First-principles data

MACE-MPA-0 (machine-learned potential) gives HfAl3 in Pm-3m (pressurized to 12 GPa) (remark: without LO-TO splitting) a maximum zone-center phonon frequency (no LO-TO splitting) of 370 cm⁻¹.

r2SCAN+D4 predicts that CuInSe2 in I-42m has a V/N of 25.9 Å³/atom. Experiment gives CuInSe2 (I-42d) a volume of 24.30 Å³/atom (293 K, diffraction).

rev-vdW-DF2 predicts that PdCd in Pnma has a D(E) averaged from about 0.2 eV below to about 0.2 eV above EF of 0.404 states/eV per atom.

LDA gives YTiNbIr2 in I-4m2 a D(E) averaged from about 0.2 eV below to about 0.2 eV above EF of 0.670 states/eV per atom.

PBEsol gives AgNi in Pm-3m (remark: without LO-TO splitting) a maximum zone-center phonon frequency (no LO-TO splitting) of 225 cm⁻¹.

HSE06+D3(BJ) predicts that 1T-VSe2 in P-3m1 (+0.8% biaxial strain in the (0001) plane) has a calculated energy gap of 0.00 eV.

PBEsol predicts that Ga3AlAs2Sb2 in P3m1 (-3% biaxial strain in the (11-20) plane) has an E(ε) − E(0) of 17.37 meV per atom and an average in-plane normal stress (+ tensile, − compressive) of -3.695 GPa.

LDA gives V3Hg in Pm-3n a D(E) averaged from about 0.2 eV below to about 0.2 eV above EF of 1.769 states/eV per atom, a near-EF spin polarization of -7.74 % and a largest single-site spin moment (m_max) of 0.244 Bohr magnetons.

r2SCAN predicts that GeSi2 in I41/amd has a formation energy of 0.01 eV atom⁻¹.

r2SCAN+rVV10 gives In5NAs4 in R3m a D(E) averaged from about 0.2 eV below to about 0.2 eV above EF of 0.072 states/eV per atom.

HSEsol predicts that MgZn5O6 in P-3m1 (pressurized to 3 GPa) has a V/N of 9.3 Å³/atom.

r2SCAN predicts that SrAl2 in Imma has an a of 4.805 angstrom, a unit-cell parameter b of 7.929 angstrom, a c lattice constant of 7.905 angstrom, a D_calc of 3.123 g/cm³ and a mean NN distance of 2.930 angstrom. As measured, it has a = 4.801, b = 7.905, c = 7.974 Å (diffraction, on the paper's own axes) and a density of 3.12 g/cm³ (orthorhombic).